Calculated properties

L12 Fe3Ga in Pm-3m, +1.5% uniaxial strain along [111], other dimensions held | DFT-PBEsol | magnetic moment: 1.73 μB per atom
La2CCl2 in P-3m1 | rVV10 | volume: 26.3 Å³ per atom
TaV2Nb2Si10 in I4/mmm, No. 139 | DFT-r2SCAN | volume: 13.8 Å³ per atom
BaBe2NiB2O6F2 in P-3, No. 147 | DFT-r2SCAN (remark: doubtful: two programs disagree under PBEsol) | computed band gap: 3.38 eV
RuAg2O2F4 in C2/m, No. 12, -3% biaxial strain in the (010) plane, other dimensions held | TPSSh | computed band gap: 1.53 eV
Ru3Ni3GeSi5 in P4mm, No. 99 | LDA (VWN) | density of states within about 0.4 eV of the Fermi level: 0.442 states/eV per atom
CsReCl6 in R-3m, No. 166 | DFT-r2SCAN (remark: doubtful: the average over energy may be far from the value at the Fermi level itself, and can even change the other way) | density of states within about 0.2 eV of the Fermi level: 0.474 states/eV per atom
trimanganese silicide (Mn3Si) in P6_3/mmc, No. 194, spins 120° order | DFT-PBEsol | volume: 11.0 Å³ per atom; vs expt.: Mn3Si (Fm-3m): volume = 11.71 Å³/atom (diffraction)
Cs4Au2AsSb in Amm2, No. 38 | DFT-HSE06 | computed smallest direct gap: 1.694 eV
CuSnSiP3 in Cm | PET-OMat-S (machine-learned potential) | volume: 20.5 Å³ per atom
MgZnO2 in Pmmn, No. 59 | WC | computed band gap: 2.36 eV; vs expt.: Mg0.5Zn0.5O (alloy): band gap = 4.5 eV (film, metastable solid solution)
UFeGa5 in P4/mmm, No. 123 | optB88-vdW | magnetic moment: 0.00 μB per atom
Ir4Mn in C2/m, No. 12, at 8 GPa | vdW-DF-C09 | computed band gap: 0.00 eV
Li2MnTeO6 in R3, No. 146, spins parallel | DFT-r2SCAN | largest spin moment on one atom: 2.793 μB
AuCu3-type uranium trialuminide, +0.75% uniaxial strain along [001] | PBEsol+SOC (remark: not the ground state) | computed band gap: 0.00 eV; vs expt.: unstrained UAl3 (Pm-3m): band gap = 0 eV (a metal, no gap)
C5H5ClIN in P2_1/m, No. 11, -2.25% uniaxial strain along [001] | rVV10 (remark: doubtful) | hole mass (harmonic mean over directions): 2.953 m_e